r2SCAN+D3(BJ) predicts that ScOI [Pmmn] has a calculated band-gap energy of 2.3 eV.
DFT-HSE06 gives Ag9Cu [P4/m] (+3% biaxial strain in the (100) plane) a calculated band-gap energy of 0.0 eV.
MS2 predicts that AlInBaF$_{6}$ [P312] has a calculated band-gap energy of 4.1 eV.
DFT (LDA) gives Hf3ScBi2 [P-4m2] a calculated band-gap energy of 0.0 eV.
PBE0 gives Ti$_{3}$HfO$_{8}$ [Cm] (-2% biaxial strain in the (100) plane) a calculated band-gap energy of 4.7 eV.
DD-r2SCANH gives NaB6C [Amm2] (+3% biaxial strain in the (001) plane) (remark: doubtful: the k-points may have missed a band edge, or a crossing of bands) a calculated band-gap energy of 2.5 eV.
GW (G₀W₀@LDA) gives AlInPAs [Pmm2] a calculated band-gap energy of 1.5 eV.
DSH predicts that RbHg2InTe4 [I222] has a calculated band-gap energy of 2.3 eV.
DFT-HSE06 gives Ni$_{8}$N [Fm$\bar{3}$m] (+0.5% uniaxial strain along [001]) a calculated band-gap energy of 0.0 eV.
DFT-HSE06 predicts that NbCo2 [P63/mmc] (-4.5% biaxial strain in the (10-10) plane, other dimensions held) has a calculated band-gap energy of 0.0 eV. In the lab, unstrained NbCo2 (MgCu2 type, Fd-3m) shows a band gap of 0 eV (a metal, no gap).
SCAN predicts that NaAg3HfS4 [P-43m] has a calculated band-gap energy of 1.6 eV.
r2SCAN+D3(BJ) gives HfSe$_{3}$ [P2$_{1}$/m] (-1% biaxial strain in the (001) plane) a calculated band-gap energy of 0.4 eV. In the lab, unstrained HfSe3 (P21/m) shows a band gap of 1.02 eV.